DFT results

Formula; Symmetry; Case; Method; Remark; Result; measured
FeCl₂F₆; R3̄; P = 4.5 GPa; PBEsol; -; magnetic moment 0.23 Bohr magnetons per atom; -
MnMoAs2; Pmn21; spins 90° spiral; PBEsol; -; magnetic moment 0.00 Bohr magnetons per atom; -
Al₃S₂; R3̄m; -; BEEF-vdW; -; softest optical mode frequency at q = 0 (negative if unstable) 34.90 cm⁻¹; -
ordered NiGe₀.₅Si₀.₅; Pmc2₁; [100] axis strained uniaxially by +1.6%; r2SCAN; -; volume per atom 12.6 Å3/atom; -
CrLaH₆; R3̄m; -; HSE06; not the ground state; elastic-constant Debye temperature TD 458.7 K; -
Pt₄Pd₃Co₂; C2/m; -; PET-OMat-S (machine-learned potential); -; softest optical mode frequency at q = 0 (negative if unstable) 95.35 cm⁻¹; -
Ag₂YbLiSb₂; P3̄m1; +1.5% biaxial strain parallel to (0001); r2SCAN; -; "unit cell dimension a 4.658 angstrom; lattice parameter c 7.207 angstrom; density 7.838 g/cm³; average nearest-neighbour interatomic distance 2.889 angstrom; shortest Li nearest-neighbour distance 2.893 angstrom; distance from lithium to the furthest atom in its first coordination sphere 2.893 angstrom"; -
Cu₃Sr₂O₅; Cmmm; -2% biaxial strain parallel to (010); r2SCAN; -; "unit cell dimension a 3.837 angstrom; unit cell dimension b 19.65 angstrom; lattice parameter c 3.404 angstrom; density 5.769 g/cm³; average nearest-neighbour interatomic distance 2.036 angstrom; shortest Sr nearest-neighbour distance 2.565 angstrom"; Cu3Sr2O5 (Cmmm): a = 3.929 Å (290 K, powder X-ray diffraction, on the paper's own axes)